First-principles data

| formula | symmetry | system | method | calculated direct band gap [eV] | expt. |
|---|---|---|---|---|---|
| wurtzite AlSb | - | - | PBE+D3 | 0.999 | AlSb (cubic): smallest direct gap = 2.3 eV (4.2 K, at the Γ point) |
| WMoO6 | P4212 | - | r2SCAN | 0.845 | - |
| rutile HfO2 | P42/mnm | - | PBE0@PBE | 6.601 | HfO2 (phase not stated): smallest direct gap = 5.9 eV |
| CaZn2P2 | P-3m1 | (10-10) biaxial strain, ε = -3% | PBE0 | 2.511 | - |
| InI | Fm-3m | - | r2SCAN | 1.456 | - |
| paraelectric LiNbO3 | R-3c | at 9 GPa | PBEsol | 2.747 | LiNbO3 (R3c) at ambient pressure: smallest direct gap = 4.3 eV (single crystal, 298 K, direct transition) |
| Mo2SSe3 | P2/m | +1.5% shear strain between [010] and [001] | LDA | 1.231 | - |
| WS2 | - | two-dimensional crystal | PW91 | 1.817 | - |
| Li2TaNbO6 | R3 | (10-10) biaxial strain, ε = +1.5% | RPBE | 4.000 | - |
| SrIn2As2 | P63/mmc | -3.6% uniaxial strain along [11-20], other dimensions held | HSE06 | 0.513 | - |
| AuCuSc2O4 | P-6m2 | at 9 GPa | HSE06 | 2.977 | - |
| AgHgAsS3 | Cc | - | PBE | 1.278 | optical gap = 1.9 eV (at an unstated temperature) |
| MgZn2O3 | Cm | Cm ordering, 50% unlike pairs | HSE06@PBE | 3.388 | MgZn2O3 (alloy, P63mc): band gap = 3.99 eV (film, optical transmission) |
| SrZrO3 | P63/mmc | - | HSE06 | 4.944 | - |
| CdPbSSe | R3m | (0001) biaxial strain, ε = +0.8% | PBE | 0.881 | - |
| Ca2ZrSnO6 | R3m | - | PBE | 3.627 | - |
| In6PAs5 | Cm | - | r²SCAN+D3(BJ) | 0.218 | - |
| Na2PtO2 | Immm | under biaxial strain of +2.4% in the (001) plane, other dimensions fixed | TPSS | 1.805 | - |
| GeSi7 | R3m | - | HSE06 | 2.036 | - |
| Li2TaSbO6 | R3 | - | LDA | 3.614 | - |
| SnGe2SiO8 | C2/m | under uniaxial strain of -1% in the [001] direction | PBE+D3(BJ) | 1.738 | - |
| BAs | - | two-dimensional crystal | PBEsol | 0.746 | - |
| α-Hg2MoO4 | - | - | MS2 | 1.730 | - |
| SnSi5C6 | P3m1 | (10-10) biaxial strain, ε = +0.75% | GFN1-xTB (tight binding) | 2.501 | - |